monoclinic Be2ZnCd5S8 (space group C2, #5), on the lattice of Be2Mg5ZnS8 / PBEsol / computed Eg^dir 1.914 eV
trigonal NaLiZnS2 (space group P3m1, #156), +1.5% biaxial strain in the (0001) plane, other dimensions held / r²SCAN / computed Eg^dir 2.344 eV [lab value: unstrained NaLiZnS2 (alloy, P-3m1): band gap = 3.41 eV (UV-Vis transmission)]
LiCl (space group P63mc) / HSE06@PBE / computed Eg^dir 7.296 eV [lab value: LiCl (NaCl structure, Fm-3m): band gap = 9.4 eV]
trigonal CsInBiH (space group P3m1, #156), +2% biaxial strain in the (0001) plane, other dimensions held / sX-LDA (remark: doubtful: the gap is so narrow that the bands may be crossed or inverted) / computed Eg^dir 0.019 eV
ZnTe (space group Pnma), at 1 GPa / PBE0 / computed Eg^dir 3.107 eV [lab value: ZnTe (sphalerite, F-43m) at ambient pressure: band gap = 2.25 eV (at Γ)]
MoW3Se7Te (space group P3m1) / HSE12s / computed Eg^dir 1.421 eV
Zr3TiO8 (space group P-43m), at 2.5 GPa / HSE06 / computed Eg^dir 5.241 eV
triclinic SrAg2GeS2Se2 (space group P1, #1) / HSE06 / computed Eg^dir 1.161 eV
orthorhombic WTeO6 (space group Cmmm, #65) / r²SCAN / computed Eg^dir 1.696 eV
Ag4Cd2SnGeS8 (space group Pm) / HSE06 / computed Eg^dir 1.613 eV
rock-salt CdS (space group Fm-3m, #225) / SCAN+rVV10 / computed Eg^dir 2.329 eV [lab value: CdS (hexagonal, P63mc): band gap = 2.42 eV]
monoclinic Cu2SiSe3 (space group P2_1/c, #14), +1.5% biaxial strain in the (001) plane / HSE06 / computed Eg^dir 2.037 eV
monoclinic TlInCl6 (space group C2, #5) / M05 / computed Eg^dir 4.959 eV
wurtzite BeO (space group P63mc), +1.8% shear strain between [11-20] and [1-100] / DSH / computed Eg^dir 11.48 eV [lab value: unstrained BeO (wurtzite, P63mc): band gap = 10.6 eV]
triclinic Ta3NbO10 (space group P1, #1), +3% uniaxial strain along [100] / PBEsol / computed Eg^dir 3.065 eV
Sb2STe2 (space group P2/m), -1% uniaxial strain along [010] / PBEsol+D3 / computed Eg^dir 0.304 eV
cubic ZrMnCoSn (space group F-43m, #216) / r2SCAN+rVV10 / computed Eg^dir 0.421 eV
LiAgIn2Se4 (space group I-4), +2% biaxial strain in the (100) plane, other dimensions held / HSE06 / computed Eg^dir 1.718 eV / harmonic average of the effective mass of holes over crystal directions 0.412 m_e / E_strain 5.621 meV atom⁻¹ / direction-averaged in-plane stress σip (positive for tension) 1.580 GPa
tetragonal ZnCd2HgS4 (space group I-42m, #121) / PBEsol / computed Eg^dir 0.746 eV
C14H24Si2 (space group C2/m) / r2SCAN+rVV10 / computed Eg^dir 4.898 eV
rhombohedral Ga3AlAs3Sb (space group R3m, #160), +1.2% biaxial strain in the (0001) plane / HSE06 / computed Eg^dir 0.629 eV / E_strain 3.045 meV atom⁻¹ / direction-averaged in-plane stress σip (positive for tension) 1.790 GPa
hexagonal LaF3 (space group P6_3/mmc, #194) / revM06 / computed Eg^dir 11.96 eV [lab value: LaF3 (P-3c1): band gap = 11.2 eV (at an unstated temperature)]
triclinic Mg3Zn3S5Se (space group P1, #1), +2.4% uniaxial strain along [100], other dimensions held / HSE06 / computed Eg^dir 3.554 eV / E_strain 3.615 meV atom⁻¹ / uniaxial stress σ (positive in tension) 2.351 GPa
orthorhombic SrPb4Se4S (space group Immm, #71), -2% biaxial strain in the (100) plane / AM05 / computed Eg^dir 0.832 eV
monoclinic C5H12N2S (space group P2_1/c, #14), at 2 GPa / HSE06+D3(BJ) / computed Eg^dir 5.202 eV / harmonic average of the effective mass of holes over crystal directions 3.161 m_e
TiSi3O8 (space group P2/m) / optB86b-vdW / computed Eg^dir 1.177 eV
orthorhombic LuZrNO2 (space group I2_12_12_1, #24), at 8 GPa / optB86b-vdW / computed Eg^dir 2.750 eV
C2N2 (space group Pbca), +2% biaxial strain in the (001) plane / HSE06+D3 / computed Eg^dir 6.275 eV
monoclinic Hg3HfSe2Br6 (space group P2_1/c, #14), +2.25% shear strain between [100] and [010] / HSE06 / computed Eg^dir 3.075 eV / E_strain 0.486 meV atom⁻¹ / shearing stress 0.236 GPa
rutile SnO2 (space group P42/mnm), +0.75% shear strain between [110] and [001] / PBEsol (remark: doubtful: two programs disagree under PBEsol) / computed Eg^dir 1.006 eV [lab value: SnO2 (P42/mnm): band gap = 3.7 eV (n-type)]
cubic WPbO4 (space group P2_13, #198) / optB86b-vdW / computed Eg^dir 4.459 eV [lab value: WPbO4 (I41/a): optical gap = 4.3 eV (exciton peak from polarized reflectivity)]
triclinic C8H6N2O2Te4 (space group P-1, #2), at 1.5 GPa / HISS (remark: doubtful) / computed Eg^dir 0.244 eV